Computed values

compound	space group	system	functional	remark	result	measured
NbTi3Si4	Pmmm	+1.2% biaxial strain in the (001) plane	GGA-PBEsol	-	unit-cell edge length a 3.591 Å; b 4.365 Å; c 7.476 Å; density ρ 4.942 g cm⁻³; mean nearest-neighbor separation 2.583 Å; minimum first-shell coordination distance d_min of Si 2.564 Å	-
CsBaI₃	Pnma, orthorhombic	uniaxial [001] strain of -1.5%	GGA-PBEsol	-	atomic volume 47.8 Å^3/atom	-
KLaSn₂O₆	P4/mmm, tetragonal	biaxially strained by +1% in the (001) plane	MACE-MPA-0 (machine-learned potential)	-	strain energy per atom 2.382 meV per atom; mean in-plane stress σ∥ (positive = tensile) 2.719 GPa	-
HgZn₂SeTe₂	P3m1, trigonal	-	r²SCAN	-	atomic volume 28.6 Å^3/atom	-
RuCoCl6	-	sheet	RPBE	-	magnetic moment 0.12 μB per atom	-
Cs₂LiSbI₆	Fm-3m, cubic	-	HSE06@PBE	-	computed bandgap energy 2.23 eV	-
SiGe	Pmma	-2.4% biaxial strain in the (100) plane	r²SCAN+rVV10	-	atomic volume 20.5 Å^3/atom	-
Ni6GaAl	P4/mmm	+1% biaxial strain in the (001) plane	GGA-PBEsol	-	electronic DOS in a window of about ±0.2 eV centered on the Fermi energy 0.921 states/eV per atom; spin polarisation in the vicinity of the Fermi level -40.75 %; largest atomic spin magnetic moment 0.255 μB; strain energy per atom 1.341 meV per atom; mean in-plane stress σ∥ (positive = tensile) 2.038 GPa	-
MnPS3	C2/m	-3% biaxial strain in the (001) plane	rev-vdW-DF2	-	computed direct gap Eg,dir 0.889 eV	unstrained MnPS3 (C2/m): optical gap 2.94 eV (with localised transitions between d levels at lower energies, at 5 K)
CdSiSe₂	P-6m2, hexagonal	-	rSCAN	doubtful: it includes the strain energy of another functional's geometry	formation enthalpy -0.06 eV atom⁻¹	-
KHF2	I4/mcm	-	LDA	doubtful	direction-averaged hole mass mh (harmonic mean) 4.431 m0	-
Al₃AsSb₂	P3m1, trigonal	biaxially strained by -3% in the (10-10) plane	GGA-PBEsol	-	atomic volume 26.1 Å^3/atom	-
Ru₄Cu₃Al₃	C2/m, monoclinic	biaxially strained by -1.5% in the (001) plane	GGA-PBEsol	-	electronic DOS in a window of about ±0.2 eV centered on the Fermi energy 0.754 states/eV per atom; strain energy per atom 3.214 meV per atom; mean in-plane stress σ∥ (positive = tensile) -2.646 GPa	-
Cd₂HgS₃	I-4m2, tetragonal	biaxially strained by -2% in the (001) plane	GGA-PBEsol	-	atomic volume 24.8 Å^3/atom	-
chalcopyrite CuInSe2	I-42d	-0.75% biaxial strain in the (001) plane	GGA-PBEsol	-	lowest optical-branch frequency at the BZ center (negative for an imaginary mode) 56.09 cm^-1	-
BC8 C	-	-	GGA-PBEsol	-	electron effective mass m* 0.43 m0	C (diamond, Fd-3m): electron mass 0.386 m_e (single crystal, conductivity, time-resolved cyclotron resonance)
B₂NP	Cmm2, orthorhombic	-	rSCAN	-	electron effective mass m* 0.41 m0	-
LiPdGaH₆	P-31c, trigonal	-	r²SCAN	-	density ρ 4.169 g cm⁻³; mean nearest-neighbor separation 1.779 Å; unit-cell edge length a 4.617 Å; c 8.163 Å; mean H-site bond distance (CN = 3) 1.861 Å	-
PdTaNbSe₆	-	2D slab, in-plane strain: +4.8%, biaxial	GGA-PBE	-	electronic DOS in a window of about ±0.2 eV centered on the Fermi energy 0.159 states/eV per atom; strain energy per atom 44.61 meV per atom; average in-plane stress σ2D (+ tensile, − compressive) 3.628 N/m	-
Ga₃Te	Fm-3m, cubic	-	PET-OMat-S (machine-learned potential)	-	atomic volume 23.8 Å^3/atom	-
AlCu	P-1, triclinic	-	LDA	-	atomic volume 13.2 Å^3/atom	AlCu (C2/m): volume 14.03 Å³/atom (diffraction)
KH₂PO₃Se	Cm, monoclinic	-	SevenNet-l3i5+D3(BJ) (machine-learned potential)	-	isotropic shear modulus μ (Hill approximation) 13.42 GPa; aggregate Young's modulus Y (VRH) 33.94 GPa; ν (Hill average) 0.264; longitudinal wave velocity of the polycrystalline aggregate 3.881 km s⁻¹; shear sound speed (polycrystalline) 2.197 km s⁻¹; Debye temperature derived from elastic moduli 295.9 K	-
10H-ZnS	P63mc	at 1.5 GPa	PBE+D4	-	computed bandgap energy 2.12 eV	ZnS (β, F-43m) at ambient pressure: band gap 3.66 eV
LuGaPAs	Pmm2, orthorhombic	+1.6% (010) biaxial strain, out-of-plane dimension fixed	GGA-PBE	-	strain energy per atom 5.644 meV per atom; mean in-plane stress σ∥ (positive = tensile) 2.031 GPa	-
stishovite (SiO2)	P42/mnm	-	GGA-PBEsol	doubtful: it includes the strain energy of another functional's geometry	formation enthalpy -2.82 eV atom⁻¹	formation enthalpy -874.4 kJ/mol (stishovite, 298 K)
Hg₂SeTe	P-4m2, tetragonal	uniaxial [001] strain of -4.5%	revTPSS	-	atomic volume 32.5 Å^3/atom	-
layered alpha-LiAlO₂	-	-	GGA-PBEsol	without LO-TO splitting	highest phonon wavenumber at q = 0 (without LO–TO splitting) 716 cm^-1	-
InAl₂N₃	P3m1, trigonal	uniaxial [11-20] strain of +3%	PET-OMat-S (machine-learned potential)	-	strain energy per atom 7.696 meV per atom; stress along the uniaxial loading direction (positive for tension) 6.455 GPa	-
L12 Ni₃Pt	Pm-3m, cubic	-	GGA-PBEsol	-	unit-cell edge length a 3.601 Å; density ρ 13.20 g cm⁻³; mean nearest-neighbor separation 2.546 Å	a = 3.67 Å (cP4)
PbSnAs₂	R3m, rhombohedral	P = 2 GPa	PBE+D3(BJ)	-	unit-cell edge length a 4.089 Å; c 25.88 Å; density ρ 6.325 g cm⁻³; mean nearest-neighbor separation 2.639 Å; minimum first-shell coordination distance d_min of Pb 2.754 Å; longest Pb–neighbour distance in the first coordination sphere 2.754 Å	-
Ta₂Nb₂WB₅	R-3m, rhombohedral	cell parameters taken from Ta₂Nb₂WC₅	GGA-PBEsol	-	mean nearest-neighbor separation 2.207 Å; mean B-site bond distance (CN = 6) 2.212 Å	-
In₂GaYN₄	Pm, monoclinic	uniaxial [001] strain of +1%	GGA-PBEsol	-	atomic volume 14.9 Å^3/atom	-